At the PBE level, ordered Cd₀.₅Zn₀.₅MoO₄ in P2 (+1.6% biaxial strain in the (100) plane, other dimensions held) shows an average electron effective mass of 1.56 m₀.

At the PBEsol level, ScAuZn in Cmcm (remark: without LO-TO splitting) shows a maximum zone-center phonon frequency (no LO-TO splitting) of 227 1/cm.

At the PW91 level, Fe₂Co₄PbSi in R3̄m shows a density of states N(E) averaged over approximately EF ± 0.2 eV of 0.623 states/eV per atom, a spin polarization P close to the Fermi level of -24.07 % and a highest spin moment of any atom of 2.708 μB.

According to PBE+D3(BJ), WS3 in P6/mmm has a formation energy of -0.12 eV/atom.

At the LDA level, SnSi₁₁ in C2 (on the lattice of GeSi11) (remark: doubtful: the gap is so narrow that the bands may be inverted) shows an average electron effective mass of 0.32 m₀.

At the PBEsol level, NiAg3 in Pm-3m shows a mean carrier speed at the Fermi energy of 4.938 10⁵ m/s, a Voigt–Reuss–Hill shear modulus of 37.75 GPa, a Young's modulus (Voigt–Reuss–Hill average) of 103.7 GPa, a single-crystal elastic constant C11 of 161.5 GPa, a single-crystal elastic constant C12 of 124.2 GPa and a single-crystal elastic constant C44 of 60.32 GPa.

According to PET-OMat-S (machine-learned potential), IrMoNi₂Si₄ in Pm (remark: without LO-TO splitting) has a maximum zone-center phonon frequency (no LO-TO splitting) of 424 1/cm.

According to PET-OMat-S (machine-learned potential), wurtzite aluminum nitride has a mean atomic volume of 10.6 Å³ per atom. Experiment gives it a volume of 10.43 Å³/atom (diffraction).

According to PBE, a sheet of SnSe (+2% biaxial strain in its plane) has a mean NN distance of 2.719 Å, a vertical distance between the top and bottom atoms of 2.753 Å and a smallest first-neighbour distance of selenium of 2.719 Å.

At the MACE-MPA-0 (machine-learned potential) level, Cd2PI in P3m1 (remark: without LO-TO splitting) shows a maximum zone-center phonon frequency (no LO-TO splitting) of 294 1/cm.

According to PBE, ordered CdS₀.₂₅Se₀.₅Te₀.₂₅ in Pm (+0.75% uniaxial strain along [010]) (remark: doubtful: the gap is so narrow that the bands may be inverted) has an average electron effective mass of 0.06 m₀.

At the TPSS level, Sr₂TiMnO₆ in Fm3̄m (remark: not the ground state) shows a highest spin moment of any atom of 2.563 μB.

At the PBE level, HfNbSi₂O₈ in P2 (-3.6% uniaxial strain along [100]) (remark: doubtful: the average over energy may be far from the value at the Fermi level itself, and can even change the other way) shows a density of states N(E) averaged over approximately EF ± 0.4 eV of 0.306 states/eV per atom.

According to PBEsol, FeCoB₂ in P2₁/m has a formation energy of -0.45 eV/atom.

At the SevenNet-l3i5 (machine-learned potential) level, gamma-tin(IV) nitride shows a mean atomic volume of 13.7 Å³ per atom.

At the LDA level, Ga5AlN5As in Cm shows a density of states N(E) averaged over approximately EF ± 0.4 eV of 0.051 states/eV per atom.

According to HSE06, an ultrathin sheet of ordered Sn₀.₇₅Ge₀.₂₅S₂ (+2% uniaxial strain along a shortest lattice vector) (remark: doubtful: the step to a band edge, which was taken from another method's bands, may not hold here) has a theoretical bandgap of 2.01 eV.

According to PBE, NiAl₅ in P4/mmm has a bulk modulus B0 of 96 GPa.

According to PBEsol, rock-salt holmium arsenide (+3% biaxial strain in the (110) plane) (remark: not the ground state; doubtful: the cells may be in different spin or electronic states, so their differences needn't come from the stated change) has an ε⊥ (normal to the (110) plane) of -1.608 %.

According to r2SCAN, Zr₃Si₅C₈ in P3m1 (+2% uniaxial strain along [0001], other dimensions held) has an average electron effective mass of 0.87 m₀.

According to PBEsol, HfSnN₂F₂ in P4̄m2 has a formation energy of -1.63 eV/atom.

At the MACE-MPA-0 (machine-learned potential) level, trinickel silicide in Pm3̄m shows a lowest zone-center optical phonon frequency (negative if imaginary) of 166.5 1/cm.

According to GFN1-xTB (tight binding), ordered Cd₀.₅Zn₀.₅Ga₂O₄ in F4̄3m has an aggregate compressional wave velocity VP of 4.667 km/s, a transverse elastic wave velocity in the polycrystal of 2.277 km/s and a Debye temperature derived from elastic moduli of 333.8 K.

According to HSE03, Ge₂Sc₂Te₅ in P3̄m1 (on the lattice of Ge2Ga2Te5) has a theoretical Eg (direct) of 0.747 eV.